At the DFT (r2SCAN) level, orthorhombic vanadium antimonate (space group Pnna) shows a ΔE$_{f}$ of -2.06 eV atom⁻¹.
At the DFT (r2SCAN) level, tetragonal In$_{2}$Pd$_{3}$Zr (space group P4/mmm) shows a stiffness matrix element C$_{11}$ of 167 GPa, a stiffness matrix element C$_{12}$ of 124 GPa, a stiffness matrix element C$_{13}$ of 98.5 GPa, a stiffness matrix element C$_{33}$ of 188 GPa, a stiffness matrix element C$_{44}$ of 40.0 GPa and a stiffness matrix element C$_{66}$ of 70.7 GPa.
At the DFT (r2SCAN) level, hexagonal MoZn$_{3}$ (space group P6$_{3}$/mmc) shows a volume per atom of 14.0 A^3/atom.
According to DFT (r2SCAN), triclinic manganese mononitride (space group P-1) has a mean Mn Bader volume of 9.9 Å^3 and a mean N Bader volume of 12.7 Å^3.
At the DFT (r2SCAN) level, tetragonal Al$_{5}$Zn$_{4}$ (space group I4/mmm) shows a resistivity–mean free path product along the worst axis of 6.66 ×10⁻¹⁶ Ω m².
According to r²SCAN+rVV10, Sr4RhCuZn2 (space group P-6m2) has an imaginary part of the interband dielectric function at 0.5 eV of 89, an imaginary part of the interband dielectric function at 0.75 eV of 29, an imaginary part of the interband dielectric function at 1 eV of 20, an imaginary part of the interband dielectric function at 1.25 eV of 16, an imaginary part of the interband dielectric function at 1.5 eV of 13 and an imaginary part of the interband dielectric function at 2 eV of 8.5.
At the DFT (r2SCAN) level, monoclinic MnNi$_{4}$Zn (space group C2/m) shows a ħω_p of 4.92 eV, a Fermi velocity v$_{F}$ (rms) of 4.09 ×10⁵ m/s, a ρλ of 10.8 ×10⁻¹⁶ Ω m², a lowest plasma frequency ω$_{p}$ of 4.61 eV, a max. plasma freq. of 5.27 eV and a figure of merit ρλ along the optimal transport axis of 9.21 ×10⁻¹⁶ Ω m².
At the r²SCAN+U level, monoclinic InMnO$_{6}$Te (space group Pc) shows a magnitude of e²qQ/h at the In site of 117 MHz, a highest nuclear quadrupole resonance frequency of indium of 19.0 MHz, an EFG tensor eigenvalue V$_{zz}$ for Te of -5.86 ×10²¹ V/m² and an electric field gradient asymmetry η at the tellurium nucleus of 0.39.
At the r²SCAN+rVV10 level, NH4NbO(C2O4)2·4H2O (space group P21/m) shows a volume per atom of 8.9 A^3/atom. Measurements on it find a volume of 9.36 Å³/atom (153 K, diffraction).
According to DFT (r2SCAN), trigonal Fe$_{2}$Ga$_{3}$Mn$_{4}$ (space group P-3m1) has a L* (CIELAB colour) of 76, a CIELAB a* of 1, a b* (CIELAB color) of 3 and a CIELAB chroma C* of 3.
At the r²SCAN+rVV10 level, triclinic C$_{16}$H$_{22}$N$_{10}$O$_{10}$ (space group P-1) shows a ΔE$_{f}$ of -0.10 eV atom⁻¹.
According to r²SCAN+rVV10, rhombohedral SbSe$_{2}$Ti$_{2}$ (space group R-3m) has an occupation n_4p per Se atom of 4.5 and a Se 4p-band center vs. E$_{F}$ (occupied states) of -3.42 eV.
According to DFT (r2SCAN), monoclinic CuO$_{4}$PTl (space group C2/c) has a stiffness matrix element C$_{44}$ of 9.3 GPa, a stiffness matrix element C$_{55}$ of 21.3 GPa, a stiffness matrix element C$_{66}$ of 27.6 GPa, a stiffness matrix element C$_{15}$ of 9.3 GPa, a stiffness matrix element C$_{25}$ of -4.6 GPa and a stiffness matrix element C$_{35}$ of -2.8 GPa.
At the r²SCAN+rVV10 level, monoclinic AgMnP$_{2}$S$_{6}$ (space group C2) shows a ΔE$_{f}$ of -0.45 eV atom⁻¹.
According to r²SCAN+rVV10, Rb2U2SnSe6 (space group C2/m) has a U 6d partial density of states at the Fermi level per eV per U atom of 0.059, a U 5f partial density of states at the Fermi level per eV per U atom of 0.92, a Sn 5s partial density of states at the Fermi level per eV per Sn atom of 0.008, a Sn 5p partial density of states at the Fermi level per eV per Sn atom of 0.003 and a Se 4p partial density of states at the Fermi level per eV per Se atom of 0.043.
At the DFT (r2SCAN) level, orthorhombic Hf$_{2}$PdPt (space group Pmn2$_{1}$) shows a mean Hf Bader volume of 13.8 Å^3, a mean Pd Bader volume of 21.6 Å^3 and a mean Pt Bader volume of 25.1 Å^3.
According to DFT (r2SCAN), monoclinic RbH2PO4 (space group P21/c) has an effective electron mass at 14° to the [10−1] direction of 0.50 m_e, an electron mass parallel to the b-axis of 0.51 m_e and a m$_{e}$* along [101] of 0.52 m_e.
According to DFT (r2SCAN), tetragonal GdRuSi (space group P4/nmm) has a μ_0M_s of 1.53 T and an electron spin polarisation at ε$_{F}$ of -2 %. When it is measured, the saturation moment per atom is 2.3 μB (CeFeSi type, 4 K, approximate, field-oriented free powder, magnetometry).
At the DFT (r2SCAN) level, Rb2NpNb3O12 (space group R-3m) shows a minimum niobium–oxygen bond distance d$_{min}$ of 1.95 Å, a minimum neptunium–oxygen bond distance d$_{min}$ of 2.01 Å and a minimum rubidium–oxygen bond distance d$_{min}$ of 3.14 Å.
At the DFT (r2SCAN) level, tetragonal CsCu$_{4}$S$_{3}$ (space group P4/mmm) shows an unscreened Drude plasma energy of 2.01 eV, an unscreened plasma energy (minimum over polarisation directions) of 0.56 eV, a lowest plasmon energy ħω_pl of 14.15 eV, a solar absorptance of an opaque sample of 77 %, a visible transmittance T$_{vis}$ at a film thickness of 10 nm of 73 % and a spectral extent of optical hyperbolicity of 0.34 eV.
According to r²SCAN+rVV10, monoclinic Ni$_{2}$S$_{3}$V (space group P2$_{1}$/m) has a K$_{0}$ of 44 GPa.
According to DFT (r2SCAN), orthorhombic palladium diarsenide (space group Pnnm) has a Pd 4d partial density of states at the Fermi level per eV per Pd atom of 0.14, an As 4s partial density of states at the Fermi level per eV per As atom of 0.038 and an As 4p partial density of states at the Fermi level per eV per As atom of 0.26.
According to r²SCAN+rVV10, orthorhombic Cl$_{7}$Na$_{2}$RbSn$_{2}$ (space group Imm2) has an electron mass parallel to the a-axis of 0.42 m_e, an electron effective mass m$_{e}$* along the c direction of 0.84 m_e and an electron mass parallel to the b-axis of 19 m_e.
At the DFT (r2SCAN) level, RbPoO2(OH) (space group P-1) shows an electron band mass of 0.96 m_e.
According to DFT (r2SCAN), triclinic cadmium pyrophosphate (space group P-1) has a K$_{0}$ of 71 GPa.
According to DFT (r2SCAN), tetragonal Au$_{2}$BaZn$_{2}$ (space group I4/mmm) has a total DOS at the Fermi energy calculated with SOC of 0.42 per eV per atom.
At the r²SCAN+rVV10 level, BiPS4 (space group Ibca) shows a minimum phosphorus–sulfur bond distance d$_{min}$ of 2.04 Å and a minimum bismuth–sulfur bond distance d$_{min}$ of 2.75 Å.
According to DFT (r2SCAN), tetragonal Cr$_{2}$P$_{2}$Sr (space group I4/mmm) has a volume per atom of 18.9 A^3/atom.
According to DFT (r2SCAN), tetragonal F$_{5}$FrPdRb$_{2}$ (space group P4/mbm) has a ΔE$_{f}$ of -2.49 eV atom⁻¹.
According to DFT (r2SCAN), monoclinic MoPd$_{6}$Pt$_{2}$ (space group C2/m) has an interband ε$_{2}$ averaged over 800–2500 nm of 83.
At the DFT (r2SCAN) level, orthorhombic CuMg$_{2}$Zn$_{2}$ (space group Cmc2$_{1}$) (remark: metallic, and in good metals electrons carry most of the heat) shows a bulk-to-shear modulus ratio of 1.56, a speed of longitudinal sound waves of 5.05 km/s, a transverse speed of sound of 2.97 km/s, a mean acoustic wave velocity of 3.29 km/s, a Debye temp. of 387 K and a minimal lattice thermal conductivity (k$_{min}$) of 0.95 W/m-K.
At the DFT (r2SCAN) level, orthorhombic Ni$_{4}$P$_{2}$Sr (space group Cmmm) shows an imaginary part of the interband dielectric function at 0.5 eV of 51, an imaginary part of the interband dielectric function at 0.75 eV of 29, an imaginary part of the interband dielectric function at 1 eV of 25, an imaginary part of the interband dielectric function at 1.25 eV of 20, an imaginary part of the interband dielectric function at 1.5 eV of 17 and an imaginary part of the interband dielectric function at 2 eV of 13.